When GeSSe (#11) is calculated with PBE+D3(BJ), the average layer-to-layer distance is 5.837 Å. We ran DFT-LDA on an isolated sheet of HfSeTe (#164) (4-layer-thick film) and found that its work function is 5.0 eV. We ran DFT (PBEsol) on B2 AuMg (Pm-3m) and found that its unit cell dimension a is 3.257 Å. In experiments on AuMg (Pm-3m), a = 3.26 Å (CsCl type). When a (11-20)-oriented surface of CaZn₂P₂ (#164) (4.0 Å thick film) is calculated with WC, the ionization energy is 4.6 eV. Experiment gives CaZn2P2 (P-3m1) an ionisation energy of 5 eV (powder, photoelectron yield spectroscopy). We ran PBE0@PBE on NaPF₆ (#225) and found that its calculated minimum vertical band gap is 10.43 eV. When Cu₃TaSe₃S (#160) is calculated with r2SCAN meta-GGA, the Γ-point frequency of the computational cell's topmost phonon branch is 404.4 cm⁻¹ and the mixing energy relative to Cu₃TaSe₄ and Cu₃TaS₄ in the P-43m structure is -2.372 meV atom⁻¹. We ran DFT (PBEsol) on MnP-type NiSi (Pnma) and found that its unit cell dimension a is 5.139 Å, its unit cell dimension b is 3.315 Å, its lattice parameter c is 5.550 Å, its density is 6.096 g cm⁻³, its average nearest-neighbour interatomic distance is 2.266 Å and its closest atom–atom distance is 2.266 Å. Measurements on it find a = 5.15, b = 3.35, c = 5.6 Å (powder, X-ray diffraction, on the paper's own axes) and a density of 5.86 g/cm³ (B31 (MnP type)). We ran DFT (PBEsol) on NbW₂CrP₂ (#99) (remark: doubtful: it includes the strain energy of another functional's geometry) and found that its formation energy from the elements is -0.3 eV/atom. When P substituting for As in MoAs (P63/mmc) (25% P) is calculated with LDA (VWN), the density of states within about 0.4 eV of the Fermi energy is 0.488 states/eV per atom. When zinc-blende SiGe (F-43m) is calculated with DFT (PBEsol), the calculated largest eigenvalue gap in the neighborhood of the Fermi level is 0.471 eV and the calculated energy of the lowest unoccupied state relative to the highest occupied state is 0.471 eV. In the lab, Si0.5Ge0.5 (alloy, amorphous) shows an optical gap of 1.45 eV (film, hydrogenated a-Si,Ge:H, about 50 at.% Ge, glow discharge, Tauc plot). We ran HSE06@PBE on α-HGaO₂ (#62) and found that its calculated minimum vertical band gap is 5.376 eV. In experiments on HGaO2 (α, Pnma), the optical gap is 5.27 eV (direct allowed transition, sol-gel dip-coated film on quartz, UV-VIS absorption). When a (10-10)-oriented surface of CoAl (#166) (6.2 Å thick film) is calculated with DFT (PBE), the work function is 4.1 eV. When a (10-10)-oriented surface of PdAu (#166) (4.1 Å thick film) is calculated with DFT (PBE), the calculated energy gap is 0.0 eV. When the B_Si defect (site 2 of 4) in ordered Ge₀.₂Si₀.₈ (#12) (site fraction 1/24) is calculated with vdW-DF, the calculated largest eigenvalue gap in the neighborhood of the Fermi level is 0.660 eV and the calculated energy of the lowest unoccupied state relative to the highest occupied state is 0.000 eV. When Ge0.2Si0.8 (alloy, amorphous) is measured, the optical gap is 1.62 eV (film, hydrogenated (a-Si1-xGex:H), glow discharge). We ran DFT (PBEsol) on the V_Sr (q = 0) defect in SrSiO₃ (#221) (40 atoms per supercell, pure elements as reference) and found that its E_f is 8.3 eV. We ran DFT (PBE) on a (10-10)-oriented surface of ordered Ge₀.₇₅Sn₀.₂₅ (#164) (hydrogen-terminated film, 10.8 Å thick) and found that its ionization energy is 4.3 eV.